- PtAg4 in Im-3m, on the lattice of PtHg4: r2SCAN meta-GGA density of states within about 0.2 eV of the Fermi level 0.270 states/eV per atom
- Ga1 In3 N6 Y2 in Pmm2, no. 25, at 4 GPa: DFT-LDA density of states within about 0.4 eV of the Fermi level 0.051 states/eV per atom
- O2 Sn1 in P3221, no. 154: HSE06 hybrid DFT calculated band gap 3.3 eV; vs measured: O2 Sn1 (rutile, P42/mnm): band gap = 3.8 eV (powder, UV-vis-NIR diffuse reflectance)
- Ge1 In2 O7 Si1 in Cm, no. 8, +3.6% biaxial strain in the (001) plane: r2SCAN meta-GGA (remark: doubtful) hole mass (harmonic mean over directions) 1.667 m_e
- Al1 B3 N3 P1 in Pmm2, no. 25: PET-OMat-S+D3(BJ) (machine-learned potential) (remark: without LO-TO splitting) highest zone-center phonon frequency 1244 cm-1
- D022 TaAl3: DFT (PBE) elastic Debye temperature 508.6 K
- ScGa2Al2N5 in Cm: DFT (PBE) density 5.314 g/cm³, mean distance to the nearest neighbour 2.059 Å
- Co1 Fe1 La2 Si2 in P-4m2, no. 115: LAK (remark: doubtful: it includes the strain energy of another functional's geometry) formation energy -0.4 eV/atom
- Bi1 Sc1 Se1 Te2, 2D form, +2.4% uniaxial strain along a shortest lattice vector: DFT (PBEsol) transverse strain in the plane -0.494 %
- Cd6ZnSeTe6 in Cm: r2SCAN meta-GGA formation energy -0.6 eV/atom
- Fe1 Mn1 Ni1 Pt1 in Pmm2, no. 25, +1% biaxial strain in the (010) plane: DFT (PBE) (remark: doubtful) volume 13 Å³/atom
- CdI2-type SnSe2: HSE06@PBE calculated smallest direct gap 1.490 eV; vs measured: smallest direct gap = 1.62 eV (optical measurement)